Computed values

monoclinic ClOF (#9) by HSE -> calculated E_g^dir 3.37 eV
monoclinic SeO3Cl2 (#8) by HSE -> calculated E_g^dir 4.17 eV
Rb2NbHO3 (I4mm) by r²SCAN -> calculated E_g^dir 2.23 eV
orthorhombic RhNbO4 (#74) by HSE -> calculated E_g^dir 1.91 eV
orthorhombic CsYCdSe3 (#63) by r2SCAN+rVV10 -> calculated E_g^dir 2.68 eV [lab value: optical gap 2.54 eV (for light along the 11.1 Å axis, at an unstated temperature, by optical absorption, on a single crystal)]
orthorhombic RbRuTeO6 (#74) by r²SCAN -> calculated E_g^dir 0.96 eV
hexagonal KCdSb (#194) by HSE -> calculated E_g^dir 0.83 eV
EuCl3 (P63/m) by HSE -> calculated E_g^dir 1.42 eV
orthorhombic silver tantalate by HSE -> calculated E_g^dir 3.36 eV, ρ 9.19 g/cc, energy relative to competing phases 9 meV/atom [lab value: AgTaO3 (perovskite type): density 9.244 g/cm³ (X-ray cell volume)]
tetragonal NaSmO2 (#141) by HSE (remark: 4f levels left out) -> calculated E_g^dir 5.37 eV
orthorhombic antimony sesquioxide (Sb2O3) (#36) by HSE -> calculated E_g^dir 3.93 eV [lab value: Sb2O3 (Pccn): band gap 3.32 eV (powder, UV-Vis diffuse reflectance)]
AgBiTe2 (P63mc) by HSE -> calculated E_g^dir 1.02 eV [lab value: AgBiTe2 (rocksalt (B1), Fm-3m): band gap 0.3 eV]
orthorhombic Cs2AgNbSe4 (#70) by r2SCAN+rVV10 -> calculated E_g^dir 2.22 eV
orthorhombic BaCeF6 (#67) by r2SCAN+U -> calculated E_g^dir 3.10 eV
tetragonal Cs2La2Ti3O10 (#139) by r²SCAN -> calculated E_g^dir 2.62 eV
orthorhombic lithium metaarsenate (LiAsO3) (#52) by r2SCANh -> calculated E_g^dir 4.42 eV, ρ 4.88 g/cc, energy relative to competing phases 42 meV/atom [lab value: LiAsO3 (C2/c): density 3.66 g/cm³ (single crystal, pycnometry)]
LiVO2 (C2/m) by r2SCAN+U -> calculated E_g^dir 1.48 eV
orthorhombic CsBaBi (#62) by HSE -> calculated E_g^dir 1.35 eV
tetragonal Tl3Cr(O2)4 (#121) by r2SCAN+U -> calculated E_g^dir 1.87 eV
TeO3 (Imma) by HSE -> calculated E_g^dir 2.12 eV
NaLi4F5 (I4/m) by HSE -> calculated E_g^dir 10.60 eV
Y3AsTe2Cl2 (Cmmm) by r²SCAN -> calculated E_g^dir 1.23 eV
TaSbO3 (C2/m) by HSE -> calculated E_g^dir 1.57 eV
Cr3O8 (P-1) by HSE -> calculated E_g^dir 2.31 eV, ρ 2.73 g/cc